Computed values

| Formula | Symmetry | System | Theory | Remark | Result | measured |
|---|---|---|---|---|---|---|
| ZrO2 | P42/nmc | +2.25% shear strain between [110] and [001] | DFT (PBE) | - | calculated smallest direct gap 4.082 eV | ZrO2 (tetragonal, P42/nmc): smallest direct gap = 5.87 eV (film, nanostructure, 5 nm layers in Al2O3 nanolaminate, Al2O3 absorption subtracted, optical transmission and reflection) |
| InNaCl$_{4}$ | P3m1 | fixed NaInBr$_{4}$ cell | DFT (LDA) | - | C$_{11}$ -7.63 GPa; C$_{12}$ -16.29 GPa; C$_{13}$ -45.21 GPa; C$_{33}$ -70.20 GPa; C$_{44}$ 1.54 GPa | - |
| Al$_{3}$P$_{2}$As | P3m1 | - | DFT (PBE) | - | calculated smallest direct gap 2.320 eV | - |
| TaWRe$_{2}$Te$_{8}$ | Pm | - | optB88-vdW | - | V/N 27.4 Å^3/atom | - |
| WNbSe$_{4}$ | - | two-dimensional crystal, fixed NbWS$_{4}$ cell | DFT (PBEsol) | - | work function φ 5.42 eV | - |
| Cd$_{2}$RhMn | Fm$\bar{3}$m | pressure: 1.5 GPa | DFT (PBE) | - | a 6.472 Å; density 9.375 g/cm3; mean distance to the closest neighbouring atom 2.803 Å; shortest center-to-vertex distance in the Cd coordination polyhedron 2.803 Å; longest center-to-vertex distance in the Cd coordination polyhedron 2.803 Å; volumetric change -1.381 % | - |
| TlCl | Cmcm | +1% biaxial strain in the (100) plane | DFT (PBE) | - | directionally averaged hole effective mass (harmonic mean) 0.480 m_0 | unstrained TlCl (phase not stated): hole mass = 0.58 m_e (longitudinal, polaron mass, 100 ellipsoid, at 5 K or lower, cyclotron resonance) |
| ordered AlSeCl$_{0.5}$Br$_{0.5}$ | Pmm2 | (001)-plane biaxial strain: -1.2% | PBE+D3(BJ) | without LO-TO splitting | ω$_{max}$(Γ) 391 1/cm | - |
| WVTiN$_{3}$ | P3m1 | - | SevenNet-0 (machine-learned potential) | - | heat of formation -0.95 eV/atom | - |
| AgAsBr$_{4}$ | C2/m | - | MACE-MPA-0+D3(BJ) (machine-learned potential) | - | bulk elastic modulus 17 GPa | - |
| ScHf2Nb | Pmm2 | - | DFT (PBE) | - | a 3.118 Å; lattice parameter b 4.989 Å; lattice constant c 5.544 Å; density 9.530 g/cm3; mean distance to the closest neighbouring atom 3.050 Å | - |
| RhCo | P4/mmm | pressure: 12 GPa | RPBE | - | D(E) averaged from about 0.2 eV below to about 0.2 eV above E$_{F}$ 1.220 states/eV per atom; electron spin polarization in an energy window around E$_{F}$ -29.14 %; largest on-site spin moment 1.728 μ_B | - |
| AuNaO | P4/mmm | - | SevenNet-l3i5 (machine-learned potential) | - | lowest optical phonon frequency at Γ (imaginary shown as negative) 92.88 1/cm | - |
| HfGeO$_{4}$ | P$\bar{4}$2$_{1}$m | +2.4% equibiaxial strain in (001), other strain components zero | DFT (PBEsol) | - | m$_{e}$* 0.38 m_0 | - |
| TaPb$_{2}$FeO$_{6}$ | Fm$\bar{3}$m | (111)-plane biaxial strain: +1% | PET-OMat-S (machine-learned potential) | - | E$_{strain}$ 1.490 meV atom⁻¹; average in-plane normal stress (+ tensile, − compressive) 1.291 GPa | - |
| WMo2ReSe8 | Pmm2 | - | GFN1-xTB (tight binding) | doubtful: it relaxed to a cell whose proportions differ from the given one's by over 8% | V/N 19.3 Å^3/atom | - |
| ordered In$_{0.5}$Ga$_{0.5}$P | P3m1 | - | DFT (PBE) | - | bulk elastic modulus 64 GPa | - |
| TaYO$_{4}$ | P$\bar{4}$m2 | - | DFT (LDA) | - | V/N 10.9 Å^3/atom | TaYO4 (P2/c): volume = 12.25 Å³/atom (diffraction) |
| Si3GeO8 | Cmmm | - | MACE-MPA-0 (machine-learned potential) | - | bulk elastic modulus 261 GPa | - |
| ordered Hf$_{0.25}$Ti$_{0.75}$Si | P2$_{1}$/m | (001)-plane biaxial strain: -1.5% | r2SCAN+rVV10 | - | calculated bandgap energy 0.00 eV | - |
| Ga$_{2}$SeTe$_{2}$ | C2/m | - | PBE+D3(BJ) | - | density 6.032 g/cm3; mean distance to the closest neighbouring atom 2.599 Å; a 14.93 Å; lattice parameter b 3.800 Å; lattice constant c 9.555 Å; lattice angle β of the conventional cell 105.8 degrees | - |
| NbNi3 | Pmmn | - | PET-MAD-S 1.6 (machine-learned potential) | - | V/N 12.1 Å^3/atom | volume = 12.44 Å³/atom (diffraction) |
| NiCoSi$_{4}$ | P4/mmm | - | DFT (PBE) | - | D(E) averaged from about 0.2 eV below to about 0.2 eV above E$_{F}$ 0.198 states/eV per atom | - |
| In$_{2}$Ni$_{3}$Ag | P$\bar{6}$m2 | - | RPBE | - | D(E) averaged from about 0.2 eV below to about 0.2 eV above E$_{F}$ 0.624 states/eV per atom | - |